Calculated properties

Task: estimate the Stillinger-Weber (force field) result for rhombohedral CdSSe3Zn3 in R3m (ε_[1-100] = -1%, uniaxial).
Answer: elastic strain energy 0.717 meV per atom and uniaxial stress (tension positive) -0.980 GPa

Task: estimate the DFT-LDA result for fluorite-type CoSi2 (biaxially strained by +2% in the (001) plane).
Answer: density of states N(E) averaged over approximately EF ± 0.2 eV 0.339 states/eV per atom, mean magnitude of the group velocity on the Fermi surface 7.479 10⁵ m/s, elastic strain energy 7.828 meV per atom and direction-averaged in-plane stress σip (positive for tension) 4.974 GPa

Task: estimate the GGA-PBE result for tetragonal AlIn2P2Sb in I4mm.
Answer: formation energy from the elements -0.01 eV per atom

Task: estimate the GGA-PBEsol result for rhombohedral AsGaInN in R3m.
Answer: density of states N(E) averaged over approximately EF ± 0.2 eV 0.106 states/eV per atom

Q: What does GGA-PBE give for hexagonal B2C2Cd3Pb3 in P-6m2 (under an applied pressure of 16 GPa)?
A: The volume per atom is 17.0 Å³/atom.

Task: estimate the GGA-PBEsol result for cubic K2O6SnW in Fm-3m.
Answer: calculated energy band gap 2.84 eV

Task: estimate the MACE-MPA-0 (machine-learned potential) result for Sn2GeSiO8 in Cmm2.
Answer: bulk modulus B 200 GPa

Q: What does r2SCAN meta-GGA give for delta-H2Ti in Fm-3m (remark: without LO-TO splitting)?
A: The ω_max(Γ) is 1322 1/cm.

Q: What does GGA-PBE give for trigonal AlIn2P3 in P3m1 (biaxially strained by +1% in the (11-20) plane) (remark: without LO-TO splitting)?
A: The ω_max(Γ) is 407 1/cm.

Q: What does PET-MAD-S 1.6 (machine-learned potential) give for cubic Ga3N4Sb in P-43m (remark: doubtful: the cell is unstable against strain in DFT)?
A: The elastic stiffness constant C11 is 189.6 GPa, the elastic stiffness constant C12 is 107.8 GPa and the elastic stiffness constant C44 is -281.5 GPa.

Task: estimate the rev-vdW-DF2 result for monoclinic Ge2IrPt3Si2 in Pm (+3% biaxial strain in (001), no Poisson relaxation).
Answer: density of states N(E) averaged over approximately EF ± 0.2 eV 0.321 states/eV per atom, elastic strain energy 32.63 meV per atom and direction-averaged in-plane stress σip (positive for tension) 9.959 GPa

Q: What does GGA-PBE give for tetragonal HfO8Zr3 in I-42m (under an applied pressure of 6 GPa) (remark: doubtful)?
A: The directionally averaged hole effective mass (harmonic mean) is 1.160 m₀.

Q: What does rev-vdW-DF2 give for monoclinic Br4Zr in P2/c (biaxially strained by +3% in the (001) plane)?
A: The calculated lowest direct bandgap is 2.797 eV.

Q: What does SevenNet-l3i5 (machine-learned potential) give for tetragonal CoCu2NiTi4 in P4mm (biaxially strained by +1.2% in the (110) plane)?
A: The volume per atom is 14.2 Å³/atom.

Q: What does GGA-PBEsol give for trigonal C6HfNbW4 in P3m1?
A: The density of states N(E) averaged over approximately EF ± 0.4 eV is 0.427 states/eV per atom.

Q: What does LDA+U give for tetragonal O6Sn2TiZr in P4/mmm (remark: doubtful)?
A: The electron effective mass is 0.88 m₀.

Task: estimate the PET-OMat-S (machine-learned potential) result for rock-salt HfN in Fm-3m.
Answer: bulk modulus B 255 GPa
As measured, it has a bulk modulus of 260 GPa.

Task: estimate the r2SCAN meta-GGA result for Sr3HfTi2O9 in P4/mmm (+2.4% uniaxial strain along [001], other dimensions held).
Answer: electron effective mass 0.68 m₀

Task: estimate the GW (G0W0@PBE) result for Janus SSeSn in P3m1 ([11-20] axis strained by +3.6%, remaining dimensions unchanged).
Answer: calculated energy band gap 1.05 eV
When SSeSn (alloy, P-3m1) is measured, the band gap is 1.59 eV (nanostructure, diffuse reflectance).

Q: What does r2SCAN meta-GGA give for cubic Cu2Ni in Fm-3m?
A: The volume per atom is 13.2 Å³/atom.

Q: What does r2SCAN meta-GGA give for monoclinic As3Nb2P5W2 in Cm (ε_[010] = -1%, uniaxial)?
A: The unit cell dimension a is 8.882 Å, the length of lattice vector b is 3.246 Å, the lattice parameter c is 13.50 Å, the mass density is 8.007 g/cm3, the average nearest-neighbour interatomic distance is 2.476 Å and the min. W–1NN distance is 2.488 Å.

Task: estimate the PBE+U result for orthorhombic BaCoInO4 in P212121.
Answer: formation energy from the elements -2.00 eV per atom

Q: What does GGA-PBEsol give for rhombohedral CdMg2O6Zn3 in R3 ([0001] axis strained by +2.4%, remaining dimensions unchanged)?
A: The softest optical mode frequency at q = 0 (negative if unstable) is 81.97 1/cm.

Task: estimate the GGA-PBEsol result for tetragonal O2V in P42/mnm (in the unit cell of NbO2) (remark: doubtful).
Answer: average nearest-neighbour interatomic distance 1.931 Å